Computed values

Ba2Mg6In (C2/m), La substituting for Ba, 1 in 8 | SOGGA | average DOS within approximately ±0.4 eV of the Fermi level: 0.663 states/eV per atom
ZrMo2Se4Te2, neutral vacancy on the Mo sublattice (VMo) (next to 3 Se and 3 Te) in a sheet, 27-atom cell | r2SCAN | average DOS within approximately ±0.4 eV of the Fermi level: 0.394 states/eV per atom
ordered Sn0.2Ge0.8 (C2/m), substitutional In on the Sn site (InSn), 1 in 6 | HSE06 | average DOS within approximately ±0.4 eV of the Fermi level: 0.072 states/eV per atom
OsTlO3 (R-3) | SCAN (remark: doubtful: it includes the strain energy of another functional's geometry) | formation energy from the elements: -0.93 eV/atom
intermetallic NbIr, slab model of the (001) surface, about 10 Å thick | HSE06 | calculated energy gap: 0.00 eV
Ba2ZrSnO6 (barium zirconium tin oxide) (Fm-3m) | r2SCAN0 | calculated largest eigenvalue gap in the neighborhood of the Fermi level: 7.356 eV | calculated HOMO-LUMO gap: 7.356 eV [experiment: BaZr0.5Sn0.5O3 (alloy, Pm-3m): band gap = 4.2 eV (UV-vis diffuse reflectance at room temperature)]
HgB24P10As10Sb5 (C2) | r2SCAN+D3(BJ) (remark: doubtful: the moment doesn't fit the electron count, so bands are partly filled on this k-mesh) | largest single-site spin moment (m_max): 0.069 μ_B
TiVO4 (titanium vanadium oxide) (Pmc21), (110) surface, 10.4 Å film | BEEF-vdW | valence band maximum below the vacuum level: 5.58 eV
intermetallic Rh8Sn (I4/mmm), (001) surface, 7.7 Å film | HSEsol (remark: doubtful: the k-mesh, or the interpolation on it, may be too coarse) | average DOS within approximately ±0.2 eV of the Fermi level: 0.887 states/eV per atom
intermetallic ZrNb3Fe8 (R3m), substitutional Mo on the Zr site (MoZr), 1 in 4 | r2SCAN | lattice parameter along the a axis: 4.899 Å | c: 24.02 Å | average distance from the dopant site to its 16 nearest neighbors: 2.874 Å | volume change per atom: -0.818 %
Al2SnI2Br4 (P1) | PET-OMAD-S+D3(BJ) (machine-learned potential) | bulk modulus: 14 GPa
intermetallic Pd2Au8Ag, slab model of the (110) surface, about 8 Å thick (on the ordered crystal's own axes), with Ni for the outermost Au | vdW-DF-cx | E_vac − EF: 4.80 eV
intermetallic Fe7Ga3 (C2/m) | PET-OMat-S (machine-learned potential) (remark: without LO-TO splitting) | highest optical phonon frequency at Γ: 273 1/cm
intermetallic MoPt2 (Cmcm) | r2SCAN-L | average DOS within approximately ±0.4 eV of the Fermi level: 0.594 states/eV per atom
ZnSe (zinc selenide) (Pmmn), (010) surface, 18.4 Å film | HSE06 | calculated energy gap: 2.52 eV [experiment: bulk ZnSe (F-43m): band gap = 2.67 eV (300 K, direct)]
Ba3Sr5Ti8O24 (barium strontium titanium oxide) (P4/mmm), neutral vacancy on the Sr sublattice (VSr) (site 4 of 4), 40-atom cell | r2SCAN | mean outward relaxation of the nearest neighbours around the defect: 0.077 Å | maximum displacement of a host atom from its unrelaxed position: 0.084 Å
LiMgPdSn-type CrFeCoGe | SevenNet-0 (machine-learned potential) | bulk modulus: 204 GPa
Ag12AlSn3 (P4/mmm), Au substituting for Ag (site 1 of 5), 8.33% Au | HISS+SOC (remark: doubtful) | average DOS within approximately ±0.4 eV of the Fermi level: 0.226 states/eV per atom
PdNi3B2 (palladium nickel boride) (Fmm2), (110) surface, 5.6 Å film | HSE06 | E_vac − EF: 4.92 eV
HfSnSSe3, neutral vacancy on the Se sublattice (VSe) (site 3 of 3) in a sheet, 24-atom cell | r2SCAN | calculated largest eigenvalue gap in the neighborhood of the Fermi level: 0.771 eV | calculated HOMO-LUMO gap: 0.771 eV
ZrPtSe4 (zirconium platinum selenide) (C2/m), atomically thin sheet, 1 layer | rVV10 | valence band maximum below the vacuum level: 5.40 eV
Zr4V2C3N3 (P3m1), substitutional Mo on the vanadium site (Mo_V) (next to 6 N), 1 in 6 | r2SCAN | ΔE_sub: 1.31 eV
MoCoNi2Si5 (molybdenum cobalt nickel silicide) (Imm2), (100) surface, 7.6 Å film | r2SCAN | surface energy per unit area: 1.67 J/m²
Ag2TeO3 (P21/c), (001) surface, 3.6 Å film | MS1 (remark: doubtful: it includes the strain energy of another functional's geometry) | surface energy per unit area: 0.12 J/m²